Simulation summary

formula & space group & case & experiment & method & remark & computed bandgap energy [eV] \\
\hline
hexagonal MoWS$_{4}$ & P$\bar{6}$m2 & - & MoWS4 (alloy, P63/mmc): band gap = 1.4 eV (photoluminescence at ambient conditions) & DFT (LDA) & - & 0.8 \\
wurtzite GaAs & - & - & GaAs (phase not stated): band gap = 1.43 eV (near room temperature) & PBE0@PBE & - & 1.9 \\
ilmenite-type TiMgO$_{3}$ & - & - & band gap = 3.7 eV (geikielite) & GW (G₀W₀@PBE) & - & 5.6 \\
Hf2TiSiO8 & I-4m2 & -2.4% uniaxial strain along [110] & - & HSE03 & - & 5.3 \\
hexagonal GaN & P6$_{3}$/mmc & - & GaN (phase not stated): band gap = 3.4 eV (direct, approximate) & HSE06@PBE & - & 2.5 \\
c-HfO$_{2}$ & - & - & HfO2 (phase not stated): band gap = 5.68 eV (approximate value) & GLLB-SC & - & 6.6 \\
NaCu7O4 & C2/m & +4.5% shear strain between [010] and [001] & - & PBE+U & - & 0.9 \\
NiClI & - & free-standing 2D crystal, biaxially strained in plane by +1.2% & - & LDA+U & doubtful & 1.0 \\
tetragonal TiPbO$_{3}$ & - & - & - & GW (G₀W₀@PBE) & - & 3.5 \\
trigonal ZnCdSSe & P3m1 & (0001) biaxial strain, ε$_{∥}$ = -2.25%, ε$_{⊥}$ = 0 & Cd0.5Zn0.5S0.5Se0.5 (wurtzite, P63mc): band gap = 2.45 eV (film, 300 K, optical transmission) & PBEsol+D3(BJ)+U & - & 0.7 \\
IrCo2NiAl4 & Pmmm & -1.5% biaxial strain in the (001) plane & - & DFT (r2SCAN) & - & 0.0 \\
monoclinic MoVTa$_{2}$P$_{4}$ & Pm & uniaxial strain ∥ [010]: +1% & - & DFT (PBE) & - & 0.0 \\
Ag2CdGeSe4 & Aem2 & - & - & PBEsol0 & - & 1.4 \\
monoclinic Zr$_{2}$Hf$_{3}$C$_{4}$N & Cm & (100) biaxial strain, ε = -3% & - & DFT (PBEsol) & - & 0.0 \\
SnSSe & P-3m1 & at 2 GPa & SnSSe (alloy, P-3m1): band gap = 1.59 eV (nanostructure, diffuse reflectance) & DFT (LDA) & - & 0.3 \\
SnGeSe$_{2}$ & - & free-standing 2D crystal & - & hybrid DFT (HSE06) & doubtful: the k-points may have missed a band edge, or a crossing of bands & 1.3 \\